First-principles data

| Formula | Space group | Case | Functional | Result | expt. |
|---|---|---|---|---|---|
| tetragonal La2Pd2PBiO2 | P4mm, no. 99 | - | r2SCAN | lowest ω_opt(Γ) (< 0 if imaginary) 44.07 cm-1 | - |
| PdCu4 | I4/m | +0.75% uniaxial strain along [001] | MEAM (force field) | lowest ω_opt(Γ) (< 0 if imaginary) 154.5 cm-1 | - |
| Cs4AuCuAs2 | C2/m | at 8 GPa | PBEsol | lowest ω_opt(Γ) (< 0 if imaginary) 60.22 cm-1 | - |
| hexagonal Ti6SeO5 | P-62m, no. 189 | -1% biaxial strain in the (10-10) plane | CHGNet 0.3.0 (machine-learned potential) | lowest ω_opt(Γ) (< 0 if imaginary) 96.42 cm-1 | - |
| tetragonal Ga2Te5 | I4/m, no. 87 | +1.2% uniaxial strain along [001] | r2SCAN | lowest ω_opt(Γ) (< 0 if imaginary) 65.31 cm-1; mean electronic dielectric constant ε∞ 12.05; direction-averaged n(0) 3.471 | - |
| tetragonal Sc2NiIn | P4/mmm, no. 123 | - | r2SCAN | lowest ω_opt(Γ) (< 0 if imaginary) 101.4 cm-1 | - |
| Rb2NaInBr4 | P2/m | - | PBEsol | lowest ω_opt(Γ) (< 0 if imaginary) 27.71 cm-1; mean electronic dielectric constant ε∞ 3.323; direction-averaged n(0) 1.823 | - |
| Y2ScInN4 | P4/mmm | -1% biaxial strain in the (001) plane | PBEsol | lowest ω_opt(Γ) (< 0 if imaginary) -202.4 cm-1 | - |
| rhombohedral MoRu4Co | R3, no. 146 | - | HSE06 | lowest ω_opt(Γ) (< 0 if imaginary) 104.4 cm-1 | - |
| Rb2NaP | P63/mmc | +1.5% biaxial strain in the (0001) plane, other dimensions held | r2SCAN | lowest ω_opt(Γ) (< 0 if imaginary) 50.95 cm-1 | - |
| Li2O | Fm-3m | +4.5% uniaxial strain along [001] | r2SCAN | lowest ω_opt(Γ) (< 0 if imaginary) 425.4 cm-1; mean electronic dielectric constant ε∞ 2.746; direction-averaged n(0) 1.657; optical birefringence (extraordinary minus ordinary) -0.002 | unstrained Li2O (Fm-3m): electronic permittivity = 2.68 (infrared reflectivity), refractive index = 1.644 (at 589.3 nm, 293 K) |
| Y3Ni2Au | P4/mmm | on the lattice of Y3Ni2Cu | r2SCAN | lowest ω_opt(Γ) (< 0 if imaginary) 53.23 cm-1 | - |
| orthorhombic LaPdZn2Al | Imm2, no. 44 | - | PBEsol | lowest ω_opt(Γ) (< 0 if imaginary) 77.55 cm-1 | - |
| tetragonal La4Au2O | I4/mmm, no. 139 | - | MACE-MPA-0 (machine-learned potential) | lowest ω_opt(Γ) (< 0 if imaginary) 38.42 cm-1 | - |
| tetragonal Ta3Nb4 | I4/mmm, no. 139 | -2.4% biaxial strain in the (001) plane | r2SCAN | lowest ω_opt(Γ) (< 0 if imaginary) 42.39 cm-1 | - |
| trigonal CdZn2Se3 | P3m1, no. 156 | at 4.5 GPa | HISS | lowest ω_opt(Γ) (< 0 if imaginary) 35.32 cm-1 | - |